DFT results

* Zr5GaSn3 in P63/mcm: r2SCAN formation energy -0.72 eV/atom
* Ca₃In₂Te₄ in R3̄m, no. 166: r2SCAN formation energy -1.33 eV/atom
* Y₂Pd₆B in Fm3̄m, no. 225: r2SCAN density ρ 9.43 g cm⁻³, crystal binding energy relative to isolated atoms 5.18 eV/atom, electronic density of states at the Fermi level N(EF) 1.07 per eV per atom
* CrBr2 in I41/a: r²SCAN+U+rVV10 magnetic moment per atom 0.00 Bohr magnetons per atom
* Ag5Fe3Al2S10 in C2: r2SCAN magnetic moment per atom 0.00 Bohr magnetons per atom
* La₂Rh₂CdH₅ in P4/mbm, no. 127: r²SCAN+D4 cell volume per atom 13.6 Å3/atom
* As4S4·2H2O in P1: r²SCAN+D4 cell volume per atom 19.5 Å3/atom
* ordered TiTa₀.₅Nb₁.₅ in P4/mmm, no. 123, NM calculation: PBE formation energy 0.06 eV/atom
* PbBe₄O₅ in P4̄2₁m, no. 113: r²SCAN+rVV10 cell volume per atom 9.5 Å3/atom
* MnCo₂Te in Fm3̄m, no. 225: r2SCAN density ρ 8.94 g cm⁻³, energy relative to the most stable decomposition products 366 meV/atom, crystal binding energy relative to isolated atoms 3.67 eV/atom, electronic density of states at the Fermi level N(EF) 0.20 per eV per atom
* LT-LiCoO₂: PBE density ρ 4.96 g cm⁻³, energy relative to the most stable decomposition products -29 meV/atom, crystal binding energy relative to isolated atoms 4.70 eV/atom; vs experiment: LiCoO2 (R-3m): density 5.1 g/cm³
* Mg₂AlO₂(BO₃) in P2/m, no. 10: r2SCAN formation energy -2.95 eV/atom
* Mg₅TeO₆(TeO₃)₂ in R3, no. 146: r²SCAN+rVV10 density ρ 4.65 g cm⁻³, energy relative to the most stable decomposition products 76 meV/atom, crystal binding energy relative to isolated atoms 4.64 eV/atom
* CsRbTe in P6̄2m, no. 189: the RPA on the volume (on PBEsol's orbitals) RPA equilibrium volume 47.81 Å3/atom
* La₂Fe₂Co₁₂Cu₃ in R3m, no. 160: r2SCAN maximum atomic magnetic moment μ_max 2.97 μ_B, spontaneous magnetization 1.14 T, absolute spin polarisation at the Fermi level 44 %, E(lowest non-FM order) − E(FM) 94.6 meV per magnetic atom
* NbPtB in Cmcm: r2SCAN formation energy -0.77 eV/atom
* Tm3Pt5Al in P-62m: PBE density ρ 14.77 g cm⁻³, energy relative to the most stable decomposition products 14 meV/atom, electronic density of states at the Fermi level N(EF) 0.53 per eV per atom
* Pd₃Pb₂S₂ in Pmma, no. 51: PBE formation energy -0.41 eV/atom
* MgB7 in Cmmm: PBE compression modulus 172 GPa
* Cs2TlNiO4 in Cmc21: r²SCAN+U maximum atomic magnetic moment μ_max 1.87 μ_B, spontaneous magnetization 0.00 T, E(lowest non-FM order) − E(FM) -11 meV per magnetic atom
* NaBaBO₃ in C2/m, no. 12: HSE06 formation energy -2.60 eV/atom
* double perovskite Gd₂ZnMnO₆: PBE magnetic moment per atom 1.10 Bohr magnetons per atom
* LaInTe₂ in Pmmn, no. 59: HSE06 formation energy -1.28 eV/atom
* Li₄ZrTiO₆ in C2, no. 5, gap: G0W0, wavelength: 589, thickness: 500: G0W0@r²SCAN calculated G0W0 band gap to which the spectrum is shifted 5.23 eV
* LaSBr in P2₁/c, no. 14: vdW-DF3-opt2 formation energy -2.21 eV/atom
* IrZnIn₂ in P6₃/mmc, no. 194: r2SCAN magnetic moment per atom 0.00 Bohr magnetons per atom
* BaUO₄ in P2₁/c, no. 14: r2SCAN density ρ 7.32 g cm⁻³, crystal binding energy relative to isolated atoms 6.54 eV/atom; vs experiment: BaUO4 (orthorhombic, Pbcm): density 7.56 g/cm³ (298 K)
* ZnAl₃ZrN₅ in P3m1, no. 156: HSE06 calculated min. direct gap 1.26 eV
* Ti₂MoSbTe₆ in P3̄m1, no. 164: LDA magnetic moment per atom 0.00 Bohr magnetons per atom
* Hg2SnF6 in P-1: r2SCAN density ρ 7.05 g cm⁻³, energy relative to the most stable decomposition products -30 meV/atom, crystal binding energy relative to isolated atoms 3.18 eV/atom
* Mn2Co2IrSb in P-3m1: r2SCAN formation energy -0.22 eV/atom
* tetragonal LaOF in P4/nmm: r2SCAN formation energy -4.16 eV/atom; vs experiment: LaOF (R-3m): formation enthalpy -1211 kJ/mol (powder, 298 K, oxide melt drop solution calorimetry)